DFT results

Nb6V [C2/m, monoclinic]; GFN1-xTB (tight binding); mean atomic volume: 17.2 Å^3/atom
C18H14N2S4 [P21/c]; rVV10; mean atomic volume: 11.0 Å^3/atom; vs measured: volume 11.28 Å³/atom (295 K, diffraction)
S [C2/c, monoclinic], at 3 gigapascals; r2SCAN+D3(BJ); mean atomic volume: 21.1 Å^3/atom; vs measured: S (C2/c) at ambient pressure: volume 24.55 Å³/atom (163 K, diffraction)
ICl3 [P-1, triclinic]; HSE06+D3; mean atomic volume: 33.5 Å^3/atom; vs measured: volume 30.47 Å³/atom (diffraction)
C14H16N2O6 [P-1, triclinic], at 8 gigapascals; rVV10 (remark: doubtful: the cell isn't fully relaxed); mean atomic volume: 6.9 Å^3/atom; vs measured: C14H16N2O6 (P-1) at ambient pressure: volume 9.51 Å³/atom (298 K, diffraction)
Li2CN2 [I4/mmm, tetragonal], biaxial ε∥ = -1%, (001) plane; PET-OMat-S (machine-learned potential); mean atomic volume: 11.8 Å^3/atom; vs measured: unstrained Li2CN2 (I4/mmm): volume 11.78 Å³/atom (diffraction)
MgZn2Cl6 [C2/m, monoclinic], biaxial ε∥ = -2.25%, (001) plane; rVV10; mean atomic volume: 21.5 Å^3/atom
Pb3SnS4 [C2/c, monoclinic], uniaxially strained by -1.5% along [001]; r²SCAN; mean atomic volume: 26.0 Å^3/atom
MnRh5Cu2 [I4/mmm, tetragonal], biaxial ε∥ = +1.6%, (100) plane; r²SCAN; mean atomic volume: 13.4 Å^3/atom
VReFe4 [F-43m, cubic]; LDA; mean atomic volume: 11.0 Å^3/atom
Lu5SbBi4 [I4/m]; GGA-PBEsol; mean atomic volume: 28.5 Å^3/atom
beta-As2Te3, biaxial ε∥ = +2.25%, (0001) plane; vdW-DF-C09; mean atomic volume: 28.7 Å^3/atom; vs measured: unstrained As2Te3 (C2/m): volume 28.35 Å³/atom (300 K, diffraction)
SrMg2NiF8 [P2/m, monoclinic], parallel spins; GGA-PBEsol; mean atomic volume: 12.8 Å^3/atom
W2Ru5Co [Amm2, orthorhombic]; r²SCAN; mean atomic volume: 13.6 Å^3/atom
TiGeSeTe3 [Cmc21, orthorhombic]; rev-vdW-DF2; mean atomic volume: 27.2 Å^3/atom
TiO2 [P6222, hexagonal]; GGA-PBEsol; mean atomic volume: 19.6 Å^3/atom; vs measured: TiO2 (P42/mnm): volume 10.40 Å³/atom (diffraction)
V3Al [Pm-3n], +0.5% biaxial strain in the (001) plane; BEEF-vdW; mean atomic volume: 13.9 Å^3/atom
C34H44 [P-1, triclinic]; HSE06+D3; mean atomic volume: 8.2 Å^3/atom; vs measured: volume 8.63 Å³/atom (223 K, diffraction)
MgCd3Te4 [Pm-3m, cubic]; GGA-PBEsol; mean atomic volume: 26.8 Å^3/atom
Ti3Sn [Pm-3m, cubic], biaxial ε∥ = -1.2%, (110) plane; r²SCAN; mean atomic volume: 17.6 Å^3/atom
Ag2Cu5 [I4/mmm, tetragonal], relaxed from I4/mmm; r2SCAN+D4; mean atomic volume: 13.0 Å^3/atom
WFe3Ni4 [I4/mmm, tetragonal], at 2 gigapascals; EAM (force field); mean atomic volume: 11.5 Å^3/atom
C6H9InF3NO [P21/c]; r2SCAN+D3(BJ); mean atomic volume: 10.0 Å^3/atom
B7As3Sb4 [R3]; PET-MAD-S 1.6 (machine-learned potential); mean atomic volume: 16.1 Å^3/atom
ZrSe3 [Cmcm], at 3 GPa; GFN1-xTB (tight binding); mean atomic volume: 20.4 Å^3/atom; vs measured: ZrSe3 (P21/m) at ambient pressure: volume 23.89 Å³/atom (diffraction)
Hf2Al [I4/mmm, tetragonal]; HSE; mean atomic volume: 20.3 Å^3/atom
Mo2SSe3 [P3m1, trigonal], biaxial ε∥ = +1.5%, (0001) plane; rev-vdW-DF2; mean atomic volume: 20.3 Å^3/atom
RbCdSbCl6 [P312, trigonal], biaxial ε∥ = +2.4%, (0001) plane; r²SCAN; mean atomic volume: 33.0 Å^3/atom
FeIr3 [Pm-3m, cubic]; rSCAN (remark: not the ground state; doubtful); mean atomic volume: 13.3 Å^3/atom
Sc4PtNi2Ga [R-3m, rhombohedral]; PET-OMat-S (machine-learned potential); mean atomic volume: 17.2 Å^3/atom
orthorhombic BaSi2 [Pnma, orthorhombic], biaxial ε∥ = -1.5%, (010) plane; GGA-PBEsol; mean atomic volume: 27.4 Å^3/atom; vs measured: unstrained BaSi2 (Pnma): volume 29.03 Å³/atom (diffraction)
CsRbPtH4 [I-4m2]; optB88-vdW; mean atomic volume: 22.1 Å^3/atom